Q: What does r2SCAN+D4 give for orthorhombic arsenic monoselenide (Pbcn)?
A: The mean atomic volume is 24.8 A^3/atom.
When AsSe (P21/c) is measured, the volume is 26.68 Å³/atom (diffraction).

Q: What does r²SCAN give for BaCuSi2O6 (I4/mmm)?
A: The bulk modulus is 86 GPa.

Task: estimate the r2SCAN+rVV10 result for cubic Nd2MgSe4 (Fd-3m).
Answer: rigidity modulus 19 GPa and modulus of elasticity in tension 50 GPa

Task: estimate the r2SCAN+rVV10 result for rhombohedral GdBiS3(11-20) (R3c) (remark: a learned potential puts a cut that couldn't be used 0.19 J/m² lower).
Answer: depth of the conduction band minimum below the vacuum level in semilocal DFT 3.65 eV and IE (semilocal DFT) 5.68 eV

Q: What does r²SCAN give for tetragonal AgAl3As2Te2(114) (P-4m2) (remark: on (114), C next to Al, H to Al and As)?
A: The dissociative adsorption barrier of gas-phase CH4 (r2SCAN) is 1.379 eV, the r2SCAN CH4* dissociation barrier is 1.49 eV and the transition-state energy ETS for dissociative adsorption of CH4 (r²SCAN) is 1.38 eV.

Q: What does r2SCAN+rVV10 give for orthorhombic Hg2ZnTe3(100) (Imm2)?
A: The surface formation energy is 0.30 J m-2.

Q: What does r2SCAN+rVV10 give for CaAlO(BO3) (Ccc2)?
A: The mean atomic volume is 12.8 A^3/atom.
When it is measured, the volume is 12.89 Å³/atom (diffraction).

Task: estimate the r²SCAN result for orthorhombic Na3AlAs2(010) (Ibam).
Answer: ionization potential 2.85 eV

Q: What does HSE give for hexagonal gallium iodate (P63)?
A: The mean atomic volume is 15.0 A^3/atom.
When it is measured, the volume is 14.56 Å³/atom (290 K, diffraction).

Q: What does r²SCAN give for orthorhombic LuPt2Si(211) (Pnma)?
A: The work function φ is 4.36 eV.

Task: estimate the r²SCAN result for the point defect He_i in hexagonal NiRu5 (P-62m).
Answer: difference in total cell magnetic moment (with minus without one interstitial He atom) 0.00 Bohr magnetons

Q: What does r²SCAN give for tetragonal ZrBe8Sn7As16(213) (I-4) (remark: may be polar)?
A: The surface formation energy is 0.94 J m-2.

Q: What does DD-r2SCANH with spin-orbit coupling give for chalcopyrite silver indium selenide (I-42d)?
A: The Eg^dir − Eg (DD-r2SCANH) is 0.00 eV.

Task: estimate the r²SCAN result for orthorhombic Sr3Zn3Al2 (Cmcm).
Answer: formation energy -0.25 eV/atom

Q: What does r²SCAN give for orthorhombic Pr3Cu4Sn4 (Immm)?
A: The mean atomic volume is 22.2 A^3/atom.

Task: estimate the r2SCAN+rVV10 result for tetragonal RbAlTe2(110) (I4/mcm) (remark: may be polar).
Answer: surface formation energy 0.86 J m-2